{"compound": "ordered Cd0.6Zn0.4S", "space_group": "No. 160", "method": "DFT (PBE)", "hole effective mass mh* harmonically averaged over directions [mₑ]": 0.376}
{"compound": "PtPdF6", "space_group": "No. 148", "method": "DFT (PBE)", "calculated density [g cm⁻³]": 5.986, "mean NN distance [Å]": 2.011, "lattice constant a [Å]": 5.264, "length of lattice vector c [Å]": 14.41, "average distance from the Pd site to its 6 nearest neighbors [Å]": 2.134, "observed": "a = 5.038, c = 14.316 Å (diffraction)"}
{"compound": "NbZrSr2O6", "space_group": "No. 87", "system": "+2.4% biaxial strain in (100), no Poisson relaxation", "method": "DFT-LDA", "density of states within about 0.2 eV of the Fermi energy [states/eV per atom]": 0.234, "strain energy [meV per atom]": 19.37, "avg. in-plane stress (+ = tension) [GPa]": 9.286}
{"compound": "Sn7CoIr2", "space_group": "No. 139", "method": "DFT (PBE)", "atomic volume [Å³ per atom]": 21.1}
{"compound": "Ni2CoFe3P3", "space_group": "No. 38", "method": "DFT (PBEsol)", "remark": "doubtful: it includes the strain energy of another functional's geometry", "ΔEf [eV atom⁻¹]": -0.58}
{"compound": "RuTiO4", "space_group": "No. 113", "method": "SevenNet-0 (machine-learned potential)", "ΔEf [eV atom⁻¹]": -1.99}
{"compound": "In2GaAlO6", "space_group": "P-6m2", "system": "+3.6% biaxial strain in the (0001) plane", "method": "DFT (PBEsol)", "remark": "without LO-TO splitting", "highest Γ-point phonon frequency [cm^-1]": 745}
{"compound": "YScIn2N4", "space_group": "Cm", "system": "-1% biaxial strain in the (100) plane", "method": "DFT-LDA", "strain energy [meV per atom]": 3.196, "avg. in-plane stress (+ = tension) [GPa]": -4.194}